| crystal | space group | system | theory | remark | highest zone-center phonon frequency [cm-1] | measured |
|---|---|---|---|---|---|---|
| HfSn2PtS8 | C2/m | -1.5% biaxial strain in the (100) plane | HSE | without LO-TO splitting | 347 | - |
| Ga$_{3}$Al$_{3}$TeSe$_{2}$S$_{3}$ | P31m, #157 | -1% biaxial strain parallel to (0001) | r2SCAN+D3(BJ) | without LO-TO splitting | 435 | - |
| BaSrBiSbO$_{6}$ | R3, #146 | - | r²SCAN | without LO-TO splitting | 680 | - |
| α-FeSi$_{2}$ | - | -2.4% biaxial strain parallel to (001) | PET-OMat-S (machine-learned potential) | without LO-TO splitting | 545 | - |
| YCu6Sb | P4/mmm | - | GGA-PBEsol | without LO-TO splitting | 222 | - |
| chalcopyrite CuAlS$_{2}$ | I-42d, #122 | -3% biaxial strain parallel to (110) | GGA-PBEsol | without LO-TO splitting | 456 | unstrained CuAlS2 (I-42d): highest zone-centre phonon 446 cm⁻¹ (single crystal, 300 K, Raman scattering) |
| IrPt3 | Pmmm | - | GGA-PBEsol | without LO-TO splitting | 196 | - |
| B2NAs | R3m | on the lattice of B2NP | r²SCAN | without LO-TO splitting | 1165 | - |
| VFe2Rh | I4/mmm | - | GGA-PBEsol | doubtful; without LO-TO splitting | 275 | - |
| Cs$_{2}$AuI | P4/mmm, #123 | - | GGA-PBEsol | without LO-TO splitting | 72 | - |
| Fe$_{2}$Cu$_{3}$ | I4/mmm, #139 | - | GGA-PBEsol | without LO-TO splitting | 274 | - |
| Al$_{2}$B$_{2}$P$_{3}$Sb | R3m, #160 | - | PET-MAD-S 1.6 (machine-learned potential) | without LO-TO splitting | 748 | - |
| Pb$_{2}$SnSSe$_{2}$ | P-3m1, #164 | - | vdW-DF2 | without LO-TO splitting | 193 | - |
| Ga$_{5}$N$_{2}$As$_{3}$ | Imm2, #44 | constrained to the Ga$_{5}$N$_{2}$P$_{3}$ lattice | PET-OMAD-S (machine-learned potential) | without LO-TO splitting | 581 | - |
| FeGaSi | F-43m, #216 | - | GGA-PBEsol | without LO-TO splitting | 293 | - |
| CrNi5 | P4/mmm | - | MEAM (force field) | without LO-TO splitting | 309 | - |
| Mo2CuAl | P4/mmm | - | EAM (force field) | without LO-TO splitting | 264 | - |
| SrGeAs$_{2}$O$_{8}$ | C2/m, #12 | - | GGA-PBEsol | without LO-TO splitting | 905 | - |
| TlPbFCl2 | P21/m, No. 11 | - | rVV10 | without LO-TO splitting | 342 | - |
| YZr$_{3}$ | P-6m2, #187 | - | GGA-PBEsol | without LO-TO splitting | 165 | - |
| P | P2/m, #10 | under uniaxial strain of +1% in the [010] direction | r2SCAN+D3(BJ) | without LO-TO splitting | 471 | unstrained P (orthorhombic A17 black phosphorus, Cmce): highest zone-centre phonon 467 cm⁻¹ (Raman) |
| IrNi2ZnB | P4/mmm, No. 123 | - | GGA-PBEsol | without LO-TO splitting | 719 | - |
| ZrRuCoP$_{2}$ | I-4m2, #119 | - | GGA-PBEsol | without LO-TO splitting | 514 | - |
| L12 Fe3Ga | Pm-3m | +1% biaxial strain in the (001) plane | GGA-PBEsol | without LO-TO splitting | 303 | - |
| KCdPO$_{4}$ | I-4, #82 | - | MACE-MPA-0+D3(BJ) (machine-learned potential) | without LO-TO splitting | 968 | - |
| Fe$_{2}$Co | I4/mmm, #139 | P = 12 GPa | GGA-PBEsol | without LO-TO splitting | 345 | - |
| VPd2Cu | P4/mmm | - | rev-vdW-DF2 | without LO-TO splitting | 259 | - |
| SrGaTlS$_{4}$ | P4/nbm, #125 | - | HSE | without LO-TO splitting | 359 | - |
| PtPdAgIn | Pmmm | - | HSEsol | without LO-TO splitting | 197 | - |
| AgSi$_{2}$P$_{3}$ | Imm2, #44 | - | PET-OMat-S+D3(BJ) (machine-learned potential) | without LO-TO splitting | 526 | - |
| CaIrNiP$_{2}$ | I-4m2, #119 | - | MACE-MPA-0 (machine-learned potential) | without LO-TO splitting | 296 | - |
| HfTiN | P3m1 | - | GGA-PBEsol | without LO-TO splitting | 547 | - |